DFT results

We ran PBE on Ta3Mo3ZnGe (R3) (+1.6% uniaxial strain along [0001]) and found that its near-Fermi-level density of states (DOS, window half-width ≈ 0.2 eV) is 0.816 states/eV per atom, its energy relative to the unstrained structure is 2.616 meV atom⁻¹ and its tension-positive uniaxial stress is 3.184 GPa.
We ran PET-MAD-S 1.6 (machine-learned potential) on TaNb4P5 (P-6m2) (+1% biaxial strain in the (0001) plane) and found that its V/N is 16.1 Å3/atom.
When PtPdCo2 (C2/m) is calculated with PBEsol, the V/N is 12.9 Å3/atom.
When TlGaSeTe (C2) (+3.38% [100]/[010] shear strain) is calculated with PBE, the calculated smallest valence-to-conduction band gap at the same k-point is 0.518 eV.
We ran PBEsol on MoRhAl (Pmmm) and found that its V/N is 16.9 Å3/atom.
We ran PBEsol on BaSrZr2O6 (Pmm2) (remark: doubtful) and found that its reciprocal of the direction-averaged inverse hole effective mass is 1.311 m_e.
We ran PBEsol on InAlSb2 (P-4m2) (-1% (110) biaxial strain) and found that its V/N is 31.5 Å3/atom.
We ran PBE+D3(BJ) on SbScSe2Te (R3m) and found that its incompressibility is 41 GPa.
When Au3Zn3Ga2 (Amm2) (cell parameters taken from Cd3Zn3Ga2) is calculated with LDA, the calculated bandgap energy is 0.00 eV.
We ran B3LYP on Cs3ScCl6 (Fm-3m) and found that its calculated bandgap energy is 5.98 eV.
We ran HSE06@PBE on SnSiO4 (I-4) and found that its calculated bandgap energy is 5.08 eV.
When spinel Y2CdSe4 is calculated with MACE-MPA-0 (machine-learned potential), the formation energy from the elements is -1.54 eV per atom.
When Cd2PI (R3m) (+1% uniaxial strain parallel to [1-100]) is calculated with PBEsol, the energy relative to the unstrained structure is 0.401 meV atom⁻¹ and the tension-positive uniaxial stress is 0.487 GPa.
When TaSiC2 (R3m) is calculated with r2SCAN (remark: without LO-TO splitting), the ω_max(Γ) is 730 cm-1.
We ran rev-vdW-DF2 on AlB3N2Sb2 (Pmm2) and found that its V/N is 15.0 Å3/atom.
We ran PW91 on cubic ZrN (+2% uniaxial strain parallel to [001]) and found that its V/N is 12.4 Å3/atom. When unstrained ZrN (Fm-3m) is measured, the volume is 11.99 Å³/atom (diffraction).
We ran rev-vdW-DF2 on W4Se5Te3 (Cm) (+2.4% (100) biaxial strain, out-of-plane dimension fixed) and found that its CBM effective mass is 0.62 m_e.
We ran PET-OMAD-S (machine-learned potential) on Hg3STe2 (P3m1) (+0.75% uniaxial strain parallel to [0001]) (remark: without LO-TO splitting) and found that its ω_max(Γ) is 237 cm-1.
We ran revTPSS on GaBP2 (R3m) and found that its reciprocal of the direction-averaged inverse hole effective mass is 0.263 m_e.
We ran PBE on tetragonal Mo5Si3 (I4/mcm) (+0.5% (001) biaxial strain) and found that its V/N is 14.5 Å3/atom. As measured, unstrained Mo5Si3 (I4/mcm) has a volume of 14.17 Å³/atom (diffraction).
We ran GFN1-xTB (tight binding) on alpha-PbO2-type TiO2 (under uniaxial strain of +1% in the [001] direction, other dimensions fixed) and found that its calculated smallest valence-to-conduction band gap at the same k-point is 2.026 eV. Measurements on unstrained TiO2 (anatase, I41/amd) find a smallest direct gap of 3.5 eV.
When InScZnO4 (R3m) (+2% uniaxial strain along [11-20], other dimensions held) is calculated with LDA, the CBM effective mass is 0.26 m_e.
We ran PBEsol on Fe4Co5Ni (Cmmm) and found that its magnetization M is 1.96 μ_B/atom.
We ran GFN1-xTB (tight binding) on Al3Ga2PAs4 (R3m) and found that its C44 is 27.06 GPa, its Poisson's ratio (Voigt–Reuss–Hill average) is 0.289, its estimated Vickers hardness (empirical correlation) is 4.683 GPa, its polycrystalline P-wave velocity is 5.059 km/s, its polycrystalline shear wave velocity is 2.756 km/s and its Debye temperature from elastic wave velocities is 324.6 K.